First-principles data

Mg2In3CrS8 (R-3m)
functional: r2SCAN
C11: 125 GPa
C12: 56.3 GPa
C13: 46.2 GPa
C33: 130 GPa
C44: 26.2 GPa
C14: 11.6 GPa

BaSn(BO3)2 (R-3)
functional: r2SCAN
C15: -15.9 GPa

LaMgInGe2 (P3m1)
functional: r2SCAN
bulk elastic modulus: 62 GPa

Y3Co7Zn2 (R-3m)
functional: r2SCAN
per-atom electron population of the occupied Y(4d) states: 2.4
mean energy of the filled yttrium 4d states measured from the Fermi level: -2.43 eV
per-atom electron population of the occupied Co(3d) states: 7.8
mean energy of the filled cobalt 3d states measured from the Fermi level: -2.41 eV
per-atom electron population of the occupied Zn(3d) states: 9.9
mean energy of the filled zinc 3d states measured from the Fermi level: -7.59 eV

C12H7FO3 (P-1)
functional: r2SCAN+rVV10
atomic volume: 9.3 A^3/atom
experiment: volume = 9.84 Å³/atom (120 K, diffraction)

CoMnCr2O6 (R3)
functional: r2SCAN+U
electron mass m* in the basal (ab) plane: 7.5 m₀
conduction-band effective mass along c: 27 m₀

Sc5AgAl4 (P4/mmm)
functional: r2SCAN
ρλ product along the least favorable axis: 64.1 ×10⁻¹⁶ Ω m²

Ag4NiF6 (P4/mnc)
functional: r2SCAN+U
local magnetic moment on Ni: 1.72 μ_B